compound	space group	system	measured	method	work function [eV]
NiRuHf₂ (1 1 0) surface	P4/mmm, No. 123	6.7 Å film	-	WC	3.83
ZrHf (112̄0) surface	P6̄m2, No. 187	9.5 Å film	-	PBE	3.11
VSnS4	-	sheet	-	PBEsol	5.92
Ti₄HfN₅ (0 0 1) surface	Immm, No. 71	7.6 Å film	-	PBE	3.04
NbS2	P63/mmc	sheet, 3 layers	-	LDA	6.36
NiFeB (1 1 0) surface	Fmmm, No. 69	3.6 Å film	-	PBEsol	4.61
TiHfN₂ (1 1 0) surface	P4/mmm, No. 123	8.8 Å film	-	PBE	2.33
hcp Y	P63/mmc	(0001) surface, 8.4 Å film	Y (P63/mmc): work function 3.1 eV (photoelectric measurement)	PBEsol	3.37
NiCoSi₂ (0 1 0) surface	Pmc2₁, No. 26	17.3 Å film	-	PBEsol	4.25
MoTiSi₂ (0 1 0) surface	P6̄m2, No. 187	7.3 Å film	-	PBEsol	3.82
Ni₂GeSi (1 1 0) surface	Pmm2, No. 25	6.9 Å film	-	PBE	4.69
PtCoGeSi (0 1 0) surface	Pmc2₁, No. 26	18.1 Å film	-	r2SCAN+rVV10	4.72
Nb₂TaN₃ (101̄0) surface	P6̄2m, No. 189	13.4 Å film	-	r2SCAN+rVV10	4.08
anti-CdI2-type Ti₂O (101̄0) surface	-	10.3 Å film	-	PBE	3.61
GaPt	-	(110) thin film, about 10 Å thick	-	PBE	4.71
Sn₂W (0001) surface	P6₂22, No. 180	7.5 Å film	-	PBE	4.28